Simulation summary

CHGNet 0.3.0 (machine-learned potential) predicts that ZrTi₂N₃ (C2/m) (biaxially strained by -1.2% in the (010) plane) has a volume of 10.4 Å^3/atom. DFT (LDA) gives Ta2O3Se (P3m1) a volume of 13.8 Å^3/atom. TPSS predicts that HfZrSn₂O₈ (P2) (remark: doubtful: it includes the strain energy of another functional's geometry) has a heat of formation of -2.65 eV per atom. DFT (LDA) predicts that RbKO₈Br₂ (R3m) has a volume of 17.8 Å^3/atom. MACE-MPA-0 (machine-learned potential) predicts that Zr₅Bi₃P (P6₃/mcm) (remark: without LO-TO splitting) has an ω_max(Γ) of 327 1/cm. DFT-PBEsol predicts that Sn3C2Ge (P63mc) (-1.5% biaxial strain in the (11-20) plane) has a volume of 19.2 Å^3/atom. DFT-PBEsol gives In4Se (P-421c) a heat of formation of -0.06 eV per atom. PET-OMat-S (machine-learned potential) predicts that NaZnAs (P4/nmm) has a volume of 21.0 Å^3/atom. PET-MAD-S 1.6 (machine-learned potential) predicts that Cu₂InAlO₄ (C2/m) (uniaxially strained by -1.6% along [010]) has a volume of 11.6 Å^3/atom. PET-OMAD-S (machine-learned potential) predicts that eta2-AlCu (+3% biaxial strain in (001), no Poisson relaxation) has a strain energy of 18.35 meV atom⁻¹ and a mean in-plane stress (negative in compression) of 6.692 GPa. PET-OMat-S (machine-learned potential) gives NbV3C4 (Pm-3m) a lowest Γ-point phonon frequency excluding acoustic modes (imaginary reported as negative) of 200.1 1/cm. BLYP gives TaNbMo₂Al₁₂ (Pmmm) an electronic DOS in a window of about ±0.4 eV centered on the Fermi energy of 0.399 states/eV per atom. HSE06@PBE gives Na₂TaAsO₆ (R3̄) a computed smallest valence-to-conduction band gap at the same k-point of 4.199 eV. DFT-HSE06 gives marcasite-type RuAs2 (Pnnm) a computed smallest valence-to-conduction band gap at the same k-point of 1.463 eV. DFT (LDA) predicts that fluorite CdF₂ has a G_Hill of 36.13 GPa, a Young's modulus E in the Hill approximation of 99.21 GPa, a c11 of 211.1 GPa, a c12 of 89.84 GPa and a c44 of 25.20 GPa. Measurements on it find a shear modulus of 32.62 GPa (fluorite, 295 K, Hill average of single-crystal constants, ultrasonic pulse), a C11 of 182.7 GPa, a C12 of 66.2 GPa (fluorite, single crystal, 295 K) and a C44 of 21.8 GPa. WC gives Cr (Fm3̄m) an electronic DOS in a window of about ±0.2 eV centered on the Fermi energy of 1.760 states/eV per atom and a Fermi velocity averaged over the Fermi surface of 3.313 10⁵ m/s. DFT-PBEsol predicts that MgAuSn (F-43m) (on the lattice of MgCuSn) has a c44 of 39.44 GPa, a Poisson's ratio (Voigt–Reuss–Hill average) of 0.385, an isotropic aggregate VP of 4.427 km/s, a polycrystalline transverse sound velocity of 1.912 km/s and a ΘD (elastic) of 239.3 K. GFN1-xTB (tight binding) gives SnBi₂Te₄ (I4̄m2) a volume of 30.3 Å^3/atom. PBE0 predicts that Na₃MnCPO₇ (P2₁/m) (uniaxially strained by +2% along [001]) has a magnetization M of 0.38 μB per atom. DFT-PBEsol gives Cs₄HfSnCl₁₂ (R3̄m) an a-axis lattice constant of 7.311 Å, a c of 35.80 Å, a calculated density of 3.770 g/cm³, a mean nearest-neighbor separation of 2.714 Å, a smallest first-neighbour distance of tin of 2.450 Å and a maximum distance from Sn to its first-shell neighbors of 2.450 Å. DFT-r2SCAN gives NaBiTe₂ (Fdd2) a heat of formation of -0.62 eV per atom. AM05 gives FeCo₃ (Pm3̄m) (remark: doubtful) a Fermi velocity averaged over the Fermi surface of 3.176 10⁵ m/s. DFT-r2SCAN gives Hg₃SeTe₂ (I4̄m2) a volume of 33.6 Å^3/atom. PBE+D3(BJ) predicts that Mo₂Se₃Te (P3m1) (biaxially strained by +2.4% in the (0001) plane) (remark: doubtful) has a static dielectric constant κ of 16.6.